First-principles data

| Compound | Symmetry | System | Theory | Remark | Largest local spin magnetic moment μ_spin [Bohr magnetons] | lab value |
|---|---|---|---|---|---|---|
| monoclinic CrPS4 | No. 12 | freestanding sheet, 2L | DFT (LDA) | - | 3.114 | - |
| orthorhombic CuSO4 | No. 63 | - | DFT-PBE | - | 0.803 | CuSO4 (Pnma): ordered moment 1 μB (for Cu, roughly, by neutron diffraction) |
| trigonal Sn2S3Se | No. 156 | N-for-S substitution (site 6 of 6), 1/18 substitution | PBE+D3(BJ) | - | 0.495 | - |
| orthorhombic Li3CrO4 | No. 31 | - | DFT (LDA) | - | 0.728 | - |
| rock-salt InN | Fm-3m | Si substituting for N, 1 in 16 | DFT (r2SCAN) | - | 0.116 | - |
| B2 KCl | - | Se-for-Cl substitution, 1/16 substitution | DFT-PBEsol | doubtful: two programs disagree under PBEsol | 0.456 | - |
| rhombohedral MnS | No. 166 | - | RPBE | - | 4.261 | MnS (α, Fm-3m): ordered moment 5 μB (for Mn, low temperature, neutron diffraction) |
| diaboleite (H4Pb2CuO4Cl2) | - | - | DFT-PBEsol | - | 0.603 | - |
| hexagonal Ga2AlN3 | No. 186 | neutral Ga monovacancy (site 2 of 2), calculated in a cell of 48 atoms | DFT-PBE | - | 0.505 | - |
| hexagonal Co3Zn2O8 | No. 186 | - | DFT (r2SCAN) | - | 0.682 | - |
| monoclinic TiSi2O6 | No. 5 | F-for-O substitution (site 3 of 3), 1/24 substitution | DFT-PBE | doubtful | 0.534 | - |
| α-HFeO2 | - | - | DFT-PBEsol | - | 3.564 | ordered moment 4 μB (α (goethite), for Fe) |
| cubic Al4SbAs3 | No. 215 | neutral antisite Al on the As sublattice, calculated in a cell of 32 atoms | DFT (r2SCAN) | - | 0.163 | - |
| VHfS4 | P2/m | sheet, 2 layers | hybrid DFT (HSE06) | - | 1.002 | - |
| trigonal Al4As3Bi | No. 156 | neutral Al monovacancy (site 3 of 4), calculated in a cell of 32 atoms | hybrid DFT (HSE06) | - | 0.169 | - |
| MnBi2Se2Te2 | R-3m | - | DFT (LDA) | - | 4.358 | - |
| rock-salt GdS | - | (1 1 0) facet, 5.9 Å thin film | DFT (r2SCAN) | not the ground state | 7.096 | - |
| orthorhombic CaMnO3 | No. 62 | - | LAK | not the ground state | 2.840 | ordered moment 2.6 μB (for Mn) |
| Si12CN15 | P-6 | - | DFT-PBEsol | - | 0.349 | - |
| monoclinic Si2GeN4 | No. 11 | C-for-N substitution (site 2 of 4), 1/16 substitution | DFT-PBEsol | - | 0.342 | - |
| AlTaO4 | C2/m | Cl substituting for O (site 1 of 4), 1 in 24 | DFT-PBEsol | doubtful | 0.146 | - |
| cubic Ni2SiO4 | No. 227 | - | PBEsol+U | - | 1.749 | Ni2SiO4 (Pnma): ordered moment 2.03 μB (for Ni, 2 K, neutron powder diffraction) |
| trigonal MgZn2O3 | No. 156 | N-for-O substitution (next to 3 Mg and 1 Zn), 16.7% N substitution | DFT (r2SCAN) | doubtful | 0.668 | - |
| rhombohedral ReAg2Cl6 | No. 148 | - | r2SCAN+rVV10 | - | 2.447 | - |
| monoclinic PbMnCl2I2 | No. 10 | - | hybrid DFT (HSE06) | - | 4.560 | - |
| MgFeF4 | Cmmm | - | DFT (LDA) | - | 3.402 | - |
| monoclinic HfZrTi2O8 | No. 6 | neutral Ti monovacancy (site 1 of 2), calculated in a cell of 24 atoms | DFT-PBEsol | doubtful | 0.804 | - |
| rhombohedral ZnSnO3 | No. 155 | neutral antisite Zn on the Sn sublattice, calculated in a cell of 40 atoms | DFT-PBEsol | - | 0.190 | - |
| monoclinic Mg4CdCuO6 | No. 10 | - | DFT (r2SCAN) | - | 0.630 | - |
| MnZnCl4 | - | freestanding sheet | hybrid DFT (HSE06) | - | 4.502 | - |
| rutile-type CoF2 | - | (0 0 1) facet, 6.4 Å thin film | PBE+U | - | 2.772 | - |
| MgFeClI2Br | - | sheet | hybrid DFT (HSE06) | - | 3.608 | - |